Calculated properties

Task: estimate the hybrid DFT (HSE06) result for AuLaMgP$_2$ (P3m1, trigonal).
Answer: computed lowest direct band-gap energy E$_{dir}$ 1.481 eV

Task: estimate the HSEsol result for antiperovskite SnSr$_3$O (Pm-3m, cubic) ((001) biaxial strain, ε = +2.4%).
Answer: computed band gap 0.00 eV

Task: estimate the OFR2 result for AlN (P42/mnm) (at 12 GPa).
Answer: atomic volume 10.3 Å³/atom
As measured, AlN (P63mc) at ambient pressure has a volume of 10.43 Å³/atom (diffraction).

Q: What does PET-MAD-S 1.6 (machine-learned potential) give for IrTaSi (F-43m, cubic) ((001) biaxial strain, ε = -1.5%)?
A: The directionally averaged lattice thermal conductivity κ$_L$ at 300 K is 57.85 W/mK, the lattice contribution to the thermal conductivity normal to the c axis at 300 K is 56.60 W/mK, the κ$_{ph}$ ∥ c at 300 K is 60.35 W/mK and the average lattice thermal conductivity of the isotopically pure crystal at 300 K is 58.48 W/mK.

Task: estimate the HSE06+BSE result for NaCdPO4 (I-4) (+1.5% biaxial strain in the (100) plane).
Answer: E$_B$ of the lowest-lying direct exciton 1.214 eV, E$_X$ (lowest bright state) 4.435 eV and index of refraction at 589 nm (excitons included) 1.668

Q: What does TASK give for KCs$_3$H$_4$O$_4$ (P1, triclinic) (remark: doubtful)?
A: The m$_h$* (harmonic average over directions) is 2.518 m_0.

Task: estimate the PET-OMAD-S (machine-learned potential) result for HgCdSeTe (R3m, rhombohedral) (remark: without LO-TO splitting).
Answer: highest-frequency Γ mode without LO–TO splitting 155 1/cm

Q: What does DFT-PBEsol give for L12 TiPd3 (Pm-3m) (-1.5% uniaxial strain along [111]) (remark: without LO-TO splitting)?
A: The highest-frequency Γ mode without LO–TO splitting is 229 1/cm.